Computed values

PET-OMAD-S+D3(BJ) (machine-learned potential) gives C10H18 in P21/c (at 2 GPa) a volume of 6 Å³ per atom. As measured, C10H18 (P21/c) at ambient pressure has a volume of 8.67 Å³/atom (150 K, diffraction).
r²SCAN predicts that CdCu4O5 in I4/mmm has a formation energy of -0.7 eV per atom.
rev-vdW-DF2 predicts that W2Mo2S7Te in P3m1, No. 156 (+1.6% uniaxial strain along [11-20], other dimensions held) (remark: doubtful: the gap is so narrow that the bands may be inverted) has a mean electron effective mass of 0.44 electron masses.
r²SCAN gives SrPbPBr in R3m, No. 160 (+0.5% uniaxial strain along [1-100]) a hole mass (harmonic mean over directions) of 0.835 m_e.